| compound | symmetry | system | method | remark | computed E_gap [eV] | measured |
|---|---|---|---|---|---|---|
| orthorhombic Hf2ZrNbO8 | Amm2 | +1% biaxial strain in the (010) plane | PBEsol | - | 0.00 | - |
| tetragonal zirconium silicon sulfide | P4/nmm | at 6 GPa | rSCAN | - | 0.00 | ZrSiS (tetragonal layered, P4/nmm) at ambient pressure: band gap = 0 eV (metallic, no gap) |
| HfZrGe2O8 | I-4 | -4.5% uniaxial strain along [001] | HSE06@PBE | - | 5.88 | - |
| trigonal TaCoCr | P3m1 | - | AM05 | - | 0.00 | - |
| NaInRe2O8 | I-4 | - | HSE06 | - | 2.27 | - |
| Sn2S3Te | C2 | at 1 GPa | B3PW91 | - | 2.53 | - |
| cubic zinc telluride | - | -2% biaxial strain in the (110) plane | GW (G0W0@PBE) | - | 1.99 | unstrained ZnTe (F-43m): band gap = 2.26 eV (298 K) |
| monoclinic ScCu3In2O6 | C2/m | +1.6% biaxial strain in the (001) plane, other dimensions held | WC | - | 1.01 | - |
| monoclinic ordered Mg0.25Zn0.75O | Cm | - | HSE06@PBE | - | 3.12 | Mg0.25Zn0.75O (alloy, P63mc): band gap = 3.83 eV (film, optical absorption) |
| SnGe3O8 | C2/m | +1% uniaxial strain along [001] | HSE06@PBE | - | 3.39 | - |
| CuAuSn8 | C222 | - | LDA | - | 0.00 | - |
| rhombohedral ferrous chloride | R-3m | - | rev-vdW-DF2 | - | 0.00 | - |
| monoclinic ordered Ga0.5Al0.5N | Pm | - | HSE06 | doubtful: the result may owe much to the strain of another method's geometry | 4.51 | - |
| ZnSnF6 | Pm | +1% biaxial strain in the (100) plane | HSE06@PBE | - | 4.01 | - |
| tetragonal PbOS | P4/nmm | - | LDA | - | 0.00 | - |
| RuNiF6 | - | 2D form | LAK | not the ground state | 0.00 | - |